## LaPtAlO$_{6}$ [P312], -2% biaxial strain parallel to (10$\bar{1}$0)
BLYP results
volume: 13.5 Å³ per atom

## VCoSi [R-3m]
r²SCAN results
volume: 13.3 Å³ per atom
measured: VCoSi (Pnma): volume 12.23 Å³/atom (293 K, diffraction)

## Fe$_{5}$GaIn$_{2}$ [P4/mmm], P = 20 GPa
PBEsol results
remark: doubtful: it relaxed to a cell whose proportions differ from the given one's by over 8%
volume: 12.0 Å³ per atom

## PdCu$_{4}$Ag [F$\bar{4}$3m]
r²SCAN results
volume: 13.1 Å³ per atom

## CsRbSrH$_{4}$ [Cmcm]
PBEsol results
volume: 24.3 Å³ per atom

## spinel Si$_{3}$N$_{4}$, uniaxial [110] strain of -1.6%
GFN1-xTB (tight binding) results
volume: 8.9 Å³ per atom
measured: unstrained Si3N4 (P63/m): volume 10.40 Å³/atom (295 K, diffraction)

## C9H6FeO8 [P-1], at 1 GPa
rVV10 results
volume: 10.7 Å³ per atom
measured: C9H6FeO8 (P-1) at ambient pressure: volume 11.81 Å³/atom (100 K, diffraction)

## PtAl$_{4}$Si [P4/mmm]
BEEF-vdW results
volume: 17.7 Å³ per atom

## NiCo$_{6}$Ag [P4/mmm]
MACE-MPA-0 (machine-learned potential) results
volume: 11.8 Å³ per atom

## Hf$_{4}$WN$_{4}$ [I4/m], +1.2% biaxial strain parallel to (100)
PBEsol results
volume: 12.2 Å³ per atom

## Cd$_{2}$Si$_{2}$PAs$_{3}$ [P1]
PET-OMat-S (machine-learned potential) results
volume: 24.0 Å³ per atom

## WGe$_{2}$ [I4/mmm]
PBEsol results
volume: 14.9 Å³ per atom